DFT results

DFT-r2SCAN run on KLaZr₂Se₆ (space group P4/mmm), pressure: 1.5 GPa finished: cell volume per atom = 27.8 Å^3/atom
DFT-PBEsol run on Ba₄As₃ (space group I4̄3d), [001] axis strained by -4.5%, remaining dimensions unchanged finished: DOS near EF (about ±0.4 eV) = 0.633 states/eV per atom, E(ε) − E(0) = 16.24 meV/atom, σ_uniaxial (tensile > 0) = -3.439 GPa
PET-OMat-S (machine-learned potential) run on InAl2PAs2 (space group Cm) finished: ΔHf = -0.42 eV atom⁻¹
DFT-PBE run on Ti₄Rh₅Ni (space group P4/mmm), at the lattice parameters of Ti₄Co₅Ni finished: computed energy gap = 0.00 eV
DFT-PBE run on NbWSe2Te2 (space group P-6m2) finished: DOS near EF (about ±0.2 eV) = 0.564 states/eV per atom
PET-OMAD-S (machine-learned potential) run on Ga₂S₃ (space group Imm2), pressure: 6 GPa finished: cell volume per atom = 18.7 Å^3/atom; vs lab value: Ga2S3 (Cc) at ambient pressure: volume = 21.34 Å³/atom (294 K, diffraction)
revPBE run on Ta4Co7Ni (space group C2/m) finished: magnetic moment = 0.18 μB/atom
DFT-PBE run on Al₂Te₃ (space group R3), under +1.5% shear between [11̄00] and [0001] finished: mean NN distance = 2.602 angstrom, shortest bond length from Te to its first coordination sphere = 2.537 angstrom, maximum first-shell bond length around tellurium = 3.016 angstrom
DFT-PBEsol run on BaMnSb₂ (space group I4/mmm), pressure: 4 GPa finished: magnetic moment = 0.00 μB/atom
DFT-PBE run on KBiO₂ (space group R3̄m) finished: calculated density = 6.490 g/cm³, mean NN distance = 2.542 angstrom, lattice parameter a = 3.621 angstrom, unit-cell edge length c = 18.93 angstrom, mean bond length between the K site and its 6 nearest neighbours = 2.803 angstrom
DFT-PBEsol run on NbCoNiSi₂ (space group I4̄m2) finished: ΔHf = -0.63 eV atom⁻¹
DFT-PBE run on Pb₂TiHfO₆ (space group Amm2), pressure: 6 GPa finished: hole effective mass (harmonic mean over directions) = 0.506 m_0